Simulation summary

## GaS2 (Aea2, No. 41)
r2SCAN+rVV10 results
atomic volume: 22.1 Å³ per atom

## K2AgO(NO3) (Pca2_1, No. 29)
r2SCAN results
net magnetic moment μ: 0.00 Bohr magnetons per atom

## Cs3PrN2 (P-42_1m, No. 113)
r2SCAN results
remark: 4f moments left out
max. atomic moment: 0.13 Bohr magnetons
magnetization: 0.00 T
Fermi-level spin polarization magnitude: 0.00 %

## Ti3V2N5 (P2/c), (201) surface
r2SCAN results
surface formation energy: 1.86 J/m2

## AuIrO4 (P2_1/c, No. 14)
r2SCAN+rVV10 results
ρ: 11.53 g/cm³
E_compound − E_competing phases: 44 meV/atom
cohesive energy (E_coh): 4.33 eV/atom
density of states at the Fermi level: 0.32 per eV per atom

## LiCu3Ga4S8 (P-4, No. 81)
r2SCAN results
ΔH_f: -0.83 eV/atom

## GaHfPSe6 (P1, No. 1)
the learned potential PET-MAD, at its own relaxed structure and not DFT's results
MLIP-relaxed volume: 25.56 Å³ per atom
MLIP formation energy (MLIP-relaxed structures): -0.619 eV/atom
ML-potential decomposition energy (negative if stable, all structures relaxed with the same potential): 143 meV/atom

## HfMnSn2 (Cmmm)
r2SCAN results
max. atomic moment: 3.67 Bohr magnetons
magnetization: 0.00 T
Fermi-level spin polarization magnitude: 0.00 %
FM stabilisation energy against the most favourable competing order: -33 meV per magnetic atom

## ScMgNi5 (R3m, No. 160)
r2SCAN results
remark: the magnetic order is undecided
max. atomic moment: 0.84 Bohr magnetons
magnetization: 0.08 T
Fermi-level spin polarization magnitude: 19 %
FM stabilisation energy against the most favourable competing order: 0.0 meV per magnetic atom

## KSbO3-type La3Ir3O11
r2SCAN results
remark: the magnetic order is undecided
net magnetic moment μ: 0.03 Bohr magnetons per atom

## NiMnCr2O6 (R3)
r2SCAN+U results
ρ: 5.42 g/cm³
E_compound − E_competing phases: 24 meV/atom

## ScSbSe2 (P2_1/m, No. 11)
r2SCAN+rVV10 results
ΔH_f: -1.24 eV/atom

## Bi2SnS5 (Pnma, No. 62)
r2SCAN+rVV10 results
ρ: 5.90 g/cm³
E_compound − E_competing phases: 42 meV/atom
cohesive energy (E_coh): 3.43 eV/atom

## Hf3O5(O2) (P2_1/c, No. 14)
r2SCAN+rVV10 results
ΔH_f: -3.40 eV/atom

## Mn5PtAs2 (P2_1/c, No. 14)
r2SCAN+rVV10 results
max. atomic moment: 4.00 Bohr magnetons
magnetization: 0.00 T
Fermi-level spin polarization magnitude: 0.00 %
FM stabilisation energy against the most favourable competing order: -65 meV per magnetic atom

## V4Zn5 (I4/mmm)
the learned potential PET-OMATPES, at its own relaxed structure and not DFT's results
MLIP-relaxed volume: 13.65 Å³ per atom
MLIP formation energy (MLIP-relaxed structures): -0.087 eV/atom
ML-potential decomposition energy (negative if stable, all structures relaxed with the same potential): 4 meV/atom
experimental value: volume 14.22 Å³/atom (diffraction)

## Sn6Ge (P2_1, No. 4)
r2SCAN results
ΔH_f: 0.03 eV/atom

## Zn2(CO3)S (Pccn)
r2SCAN+rVV10 results
net magnetic moment μ: 0.00 Bohr magnetons per atom

## ZrOSe (R-3m, No. 166), non-spin-polarized
r2SCAN+rVV10 results
ρ: 5.73 g/cm³
cohesive energy (E_coh): 6.47 eV/atom

## BiInWSe5 (P-3, No. 147)
r2SCAN+rVV10 results
ρ: 7.35 g/cm³
E_compound − E_competing phases: 44 meV/atom
cohesive energy (E_coh): 3.92 eV/atom

## Hf2V5Ni3 (Cmcm, No. 63)
r2SCAN results
ΔH_f: -0.16 eV/atom

## cubic perovskite SrCoO3 (Pm-3m)
r2SCAN results
ρ: 5.92 g/cm³
E_compound − E_competing phases: 94 meV/atom
cohesive energy (E_coh): 4.95 eV/atom
density of states at the Fermi level: 0.54 per eV per atom
experimental value: density 5.605 g/cm³ (perovskite, from unit-cell volume)

## Mn2C(210) surface (Pnnm, No. 58)
PBEsol results
surface formation energy: 2.72 J/m2

## Sr4SnO5 (P4/nmm, No. 129)
r2SCAN results
atomic volume: 17.7 Å³ per atom